DFT results

According to DFT-LDA, Pb5S3Te2 [I4/mmm] (+0.75% biaxial strain in the (110) plane) has a mean atomic volume of 29 A^3/atom.
According to DFT (PBEsol), CdHg4Se5 [I-4m2] has a mass per unit volume of 7.534 g cm⁻³, an average nearest-neighbor distance of 2.654 angstrom, a unit-cell parameter a of 4.346 angstrom, a c of 30.56 angstrom and a mean bond length between the Hg site and its 4 nearest neighbours of 2.660 angstrom.
At the DFT (PBE) level, strontium titanate (SrTiO3) [P4mm] shows a mean atomic volume of 12 A^3/atom. In experiments on SrTiO3 (Pm-3m), the volume is 11.91 Å³/atom (diffraction).
According to DFT (PBEsol), InGa2B2P5 [I-4m2] (-0.5% biaxial strain in the (001) plane) has a unit-cell parameter a of 3.560 angstrom, a c of 26.94 angstrom, a mass per unit volume of 4.191 g cm⁻³, an average nearest-neighbor distance of 2.174 angstrom, a min. P–1NN distance of 2.062 angstrom and a longest P–X distance (X = first-shell neighbor) of 2.308 angstrom.